First-principles data

compound & space group & system & theory & result & experiment \\
\hline
TiTaN3 & R-3 & - & r2SCAN & volumetric mass density 8.16 g/cm³; energy above the convex hull of competing phases 145 meV atom⁻¹; E$_{coh}$ 6.73 eV/atom & - \\
CuAu-I-type Ga$_{2}$SbAs & - & - & HSE06+D3 & computed direct gap E$_{g}$^dir 0.77 eV; computed band gap including spin-orbit coupling 0.57 eV; volumetric mass density 5.63 g/cm³; energy above the convex hull of competing phases 36 meV atom⁻¹ & GaAs0.5Sb0.5 (alloy, F-43m): band gap 0.81 eV \\
Ca3WO6 & R3 & - & r2SCAN+U & mean atomic volume 13.3 Å3/atom & Ca3WO6 (P21/c): volume 12.91 Å³/atom (diffraction) \\
hexagonal SnSi & P6$_{3}$mc & (11$\bar{2}$0)-oriented surface & r2SCAN & specific surface energy 0.92 J m⁻² & - \\
orthorhombic LaGaN$_{2}$ & Cmcm & - & r2SCAN & computed energy band gap 0.83 eV & - \\
rhombohedral BiCuTe$_{2}$ & R3m & - & r2SCAN & formation energy per atom -0.15 eV/atom & BiCuTe2 (phase not stated): formation enthalpy -61.3 kJ/mol (298 K, EMF) \\
rhombohedral ScHf$_{2}$ZrC$_{3}$N & R3m & spin-orbit: if heavy & the bands' velocities (r2SCAN, with PBEsol's spin-orbit correction) & plasma frequency (r2SCAN, with any SOC correction) 3.00 eV & - \\
cubic CsRbIn$_{2}$O$_{3}$ & P2$_{1}$3 & - & r2SCAN & total magnetic moment per atom 0.00 μ_B/atom & - \\
rhombohedral Li$_{3}$Zr$_{4}$Ni$_{4}$In$_{3}$Pb & R3m & - & HSE06 & formation energy per atom -0.47 eV/atom & - \\
Mg3CdO4 & Pmn21 & - & HSE06 & formation energy per atom -2.28 eV/atom & - \\
AgBe3AlO5 & R3m & - & r2SCAN & computed energy band gap 2.58 eV & - \\
tetragonal SrCoSiH & P4/nmm & - & r2SCAN & formation energy per atom -0.49 eV/atom & - \\